Simulation summary

At the a learned potential, at 300 K with vibrations, on a structure that the potential relaxed and DFT didn't level, magnesium orthosilicate [Pnma] shows a volume at 300 K with vibrations by a learned potential of 10.35 Å³ per atom. In the lab, Mg2SiO4 (Pnma) shows a volume of 10.37 Å³/atom (298 K, diffraction).